Ni2Fe3 (C2/m), under biaxial strain of -1.2% in the (100) plane | PBEsol | magnetic moment 1.7 μB/atom [measured: unstrained Fe0.6Ni0.4 (alloy, Fm-3m): saturation moment per atom = 1.78 μB (magnetisation)]
InBP2 (R3m), pressurized to 4.5 GPa | PBE | DOS at the Fermi level 0.173 states/eV per atom | average Fermi velocity 4.657 10⁵ m/s